Calculated properties

ScGaAlN3 (P3m1) was studied in PBEsol, where its energy of formation equals -1.16 eV per atom. Experiment gives unstrained Ge3N4 (Fd-3m) a highest zone-centre phonon of 856 cm⁻¹ (powder, Raman spectroscopy). Within r2SCAN, α-germanium(IV) nitride (-1.2% uniaxial strain along [11-20]) (remark: without LO-TO splitting) is found to have a top optical phonon of 907 cm⁻¹. Within PBEsol, SrCo$_3$Ga$_2$ (No. 191) (on the lattice of SrIr3Ga2) is found to have a density of states within about 0.2 eV of the Fermi level of 1.450 states/eV per atom, a spin polarisation near the Fermi level of -68.99 % and a largest spin moment on one atom of 0.991 μB. LiSeO$_3$F (No. 12) (on the lattice of LiSO3F) was studied in r2SCAN+D3(BJ), where its mean distance to the nearest neighbour equals 1.669 Å and its mean distance from the Se site to its 4 nearest neighbours equals 1.636 Å. BeCdSe$_2$ (No. 8) was studied in r2SCAN+D3(BJ)-ATM, where its mean electronic relative permittivity equals 6.150 and its long-wavelength refractive index (mean over directions) equals 2.480. CsLiCdS2 (I-4m2) was studied in PBEsol, where its energy of formation equals -1.10 eV per atom. Ag$_2$CdThTe$_4$ (No. 10) was studied in r2SCAN+SOC (remark: doubtful: it includes the strain energy of another functional's geometry), where its energy of formation equals -0.60 eV per atom. Within PBEsol, InFeB2O6 (R-3) (+2% uniaxial strain along [11-20]) (remark: not the ground state; without LO-TO splitting) is found to have a top optical phonon of 1202 cm⁻¹. Zr$_3$Ti$_3$Al$_2$Si (No. 189) was studied in LDA, where its energy of formation equals -0.48 eV per atom. Measurements on TiAu (Pm-3m) find a volume of 17.23 Å³/atom (diffraction). alpha-TiAu was studied in HSE06, where its volume equals 16.7 Å³ per atom. Within r2SCAN, Mg2VO3 (C2/m) is found to have a net moment of 0.00 μB per atom. Within HSE06, PdNiIn$_2$ (No. 225) is found to have an elastic constant C44 of 58.39 GPa, a Poisson's ratio (Hill average) of 0.365, a longitudinal speed of sound in a polycrystal of 4.269 km/s, a transverse speed of sound in a polycrystal of 1.969 km/s and an elastic Debye temperature of 260.0 K. NaLi$_2$BiCl$_6$ (No. 146) was studied in AM05, where its energy of formation equals -1.44 eV per atom. NaZn2GaO4 (I-42m) was studied in HSE12, where its theoretical band gap equals 3.85 eV. KTlCu$_4$Nb$_2$S$_8$ (No. 6) (-1% biaxial strain in the (100) plane) was studied in r2SCAN, where its energy relative to the unstrained cell equals 0.699 meV/atom and its mean in-plane stress, positive in tension equals -0.491 GPa. Within AM05, Al$_2$Se$_5$ (No. 87) (remark: without LO-TO splitting) is found to have a top optical phonon of 401 cm⁻¹. Within HSE06, Li$_5$In$_4$ (No. 164) (remark: doubtful: it includes the strain energy of another functional's geometry) is found to have an energy of formation of -0.35 eV per atom. Mo$_5$PtAl$_2$ (No. 115) was studied in EAM (force field), where its shear modulus (Hill average) equals 88.54 GPa, its Young's modulus (Hill average) equals 232.2 GPa, its elastic constant C11 equals 347.8 GPa, its elastic constant C12 equals 123.7 GPa, its elastic constant C13 equals 132.6 GPa and its elastic constant C33 equals 373.4 GPa. Within r2SCAN+rVV10, Sr$_4$GeTeI$_2$ (No. 10) (remark: doubtful: it includes the strain energy of another functional's geometry) is found to have an energy of formation of -1.61 eV per atom. Within PET-OMat-S (machine-learned potential), CsK2I3 (P-3m1) is found to have a volume of 50.8 Å³ per atom. CdMgSSe (No. 6) was studied in SCAN+rVV10, where its hole mass (harmonic mean over directions) equals 0.494 m_e. Within rMS-RPBEl, TiSi5Mo2Ru4 (I4/mmm) is found to have a volume of 13.2 Å³ per atom. CuSnP2 (I-42d) was studied in LDA, where its energy of formation equals -0.02 eV per atom. VZn3 (P63/mmc) was studied in vdW-DF-cx, where its density of states within about 0.2 eV of the Fermi level equals 0.557 states/eV per atom, its spin polarisation near the Fermi level equals 22.46 % and its largest spin moment on one atom equals 0.794 μB.